Simulation summary

Compound  Symmetry  System  Functional  Remark  Result  experiment
La3YSc2O6  C2/m  [001] axis strained uniaxially by +0.5%  optPBE-vdW  -  near-Fermi-level density of states (DOS, window half-width ≈ 0.4 eV) 0.359 states/eV per atom  -
Cs2Te5  C2/m  -  HSE  -  theoretical lowest direct bandgap 1.405 eV  -
UPSe  P4/nmm  +2.4% uniaxial strain along [001], other dimensions held  LDA  -  near-Fermi-level density of states (DOS, window half-width ≈ 0.2 eV) 2.147 states/eV per atom; spin polarisation in the vicinity of the Fermi level 77.44 %; max. atomic spin moment m_s 1.929 μB  unstrained UPSe (ZrSiS type, P4/nmm): ordered moment 1.4 μB (for U)
NbCo6Ni5  Cmmm  -  GGA-PBEsol  -  D_calc 9.308 g/cm3; average nearest-neighbor distance ⟨d_NN⟩ 2.375 Å; cell length a 4.091 Å; lattice parameter b 12.44 Å; c lattice constant 5.190 Å; average first-shell bond length around the Ni site 2.514 Å  -
MgCd2Hg2Te5  C2/m  -  GGA-PBEsol  -  atomic volume 27.0 A^3/atom  -
BaCo6As2  P4/mmm  +2.4% biaxial strain in the (001) plane  HSE  -  near-Fermi-level density of states (DOS, window half-width ≈ 0.2 eV) 0.231 states/eV per atom; spin polarisation in the vicinity of the Fermi level 5.31 %; max. atomic spin moment m_s 2.003 μB  -
beta-TeO2  Pbca  [001] axis strained uniaxially by -1.6%  HSE06+D3  -  theoretical band gap 3.43 eV  unstrained TeO2 (Pbca): optical gap 3.7 eV (optical absorption)
Y2Al3Si2  C2/m  (100)-plane biaxial strain: -2.4%  r²SCAN+SOC  -  near-Fermi-level density of states (DOS, window half-width ≈ 0.2 eV) 0.279 states/eV per atom  -
CuGaTi2O6  R3  -  MACE-MPA-0 (machine-learned potential)  -  atomic volume 10.6 A^3/atom  -
CoPt2Ni5  Cmmm  -  GGA-PBEsol  -  atomic volume 11.7 A^3/atom  -
BaBi2Sc2O7  R32  -  LDA  doubtful: it includes the strain energy of another functional's geometry  E_f -2.56 eV/atom  -
CaIrO3  P6322  at p = 2 GPa  r²SCAN  -  atomic volume 13.3 A^3/atom  CaIrO3 (Cmcm) at ambient pressure: volume 11.31 Å³/atom (205 K, diffraction)
B2 NiMn  -  [001] axis strained uniaxially by +1%  GGA-PBEsol  -  magnetic moment per atom 2.14 μB/atom  -
BeHgZn2S4  R3m  -  r²SCAN  -  m_e* 0.20 m0  -
Cd5HgSe3Te3  P3m1  -  HSE  -  theoretical lowest direct bandgap 0.675 eV  -
Sn2SSeTe2  P1  -  GGA-PBEsol  -  D_calc 5.453 g/cm3; average nearest-neighbor distance ⟨d_NN⟩ 2.612 Å; cell length a 7.903 Å; lattice parameter b 7.912 Å; c lattice constant 12.91 Å  -
URh5Al2  I4/mmm  -  r²SCAN-L  -  near-Fermi-level density of states (DOS, window half-width ≈ 0.2 eV) 0.783 states/eV per atom  -
Ir4HgTl3  P4/mmm  -  LDA  doubtful  near-Fermi-level density of states (DOS, window half-width ≈ 0.2 eV) 0.564 states/eV per atom  -
TiWMoCo  Imm2  -0.5% uniaxial strain along [010]  GGA-PBEsol  -  magnetic moment per atom 0.21 μB/atom  -
Mo2RhCo  P4/mmm  -  r²SCAN  -  E_f 0.01 eV/atom  -
Sc6Ru3Pd2  Immm  -  r²SCAN  -  θ_D^el 327.7 K  -
MnGaGe  P4/nmm  +2% biaxial strain in the (001) plane, other dimensions held  SOGGA  -  near-Fermi-level density of states (DOS, window half-width ≈ 0.2 eV) 0.737 states/eV per atom; spin polarisation in the vicinity of the Fermi level -46.54 %; max. atomic spin moment m_s 1.810 μB  unstrained MnGaGe (Cu2Sb type, P4/nmm): ordered moment 1.66 μB (for Mn, M(I) site)
InGaO3 II  -  -  r²SCAN  -  E_f -2.00 eV/atom  -
Nb5Mo3  P4/mmm  at p = 15 GPa  r²SCAN  -  ΔV/V -6.122 %  -
YSc2Al2N5  R3m  -3% biaxial strain in the (0001) plane, other dimensions held  r²SCAN  -  theoretical lowest direct bandgap 1.223 eV  -
BeCdSeTe  P3m1  -  evGW@r²SCAN  -  theoretical band gap 2.75 eV  -
pyrite-type MnTe2  Pa-3  -  SCAN+rVV10  -  magnetic moment per atom 1.64 μB/atom  -
Zr5VC6  C2/m  -1.5% biaxial strain in the (001) plane  r²SCAN  -  distance from zirconium to the furthest atom in its first coordination sphere 2.375 Å; strain component in the direction normal to (001) 0.782 %  -
Sn4TeS7  P3m1  (0001)-plane biaxial strain: +3%  r²SCAN+D3(BJ)  -  atomic volume 25.2 A^3/atom  -
Y6Ga3O2  I4/mmm  -  HSE  -  theoretical band gap 0.00 eV  -
Na2Zn2GeSn  P-6m2  -  r²SCAN  doubtful  near-Fermi-level density of states (DOS, window half-width ≈ 0.2 eV) 0.362 states/eV per atom  -
ScRhPtSn  I-4m2  (110)-plane biaxial strain: +4.5%  WC  -  near-Fermi-level density of states (DOS, window half-width ≈ 0.2 eV) 0.549 states/eV per atom; mean Fermi velocity ⟨v_F⟩ 2.626 10⁵ m/s  -